Simulation summary

With DFT (PBEsol), we obtain for Ti2PbSrO6 (I-42m, No. 121) a volume of 12.0 Å^3/atom.
With DFT (PBEsol), we obtain for ScAl3C3 (P63/mmc) a volume of 11.5 Å^3/atom. In experiments on it, the volume is 11.68 Å³/atom (diffraction).
With PET-OMAD-S (machine-learned potential), we obtain for InGa2SbAs2 (P3m1) a lowest optical phonon frequency at Γ (imaginary shown as negative) of 36.15 cm^-1.
With DFT (PBEsol), we obtain for NiFeMn (Imm2, No. 44) (+2.4% biaxial strain parallel to (001)) (remark: doubtful: the average over energy may be far from the value at the Fermi level itself, and can even change the other way) an electronic DOS in a window of about ±0.2 eV centered on the Fermi energy of 1.510 states/eV per atom.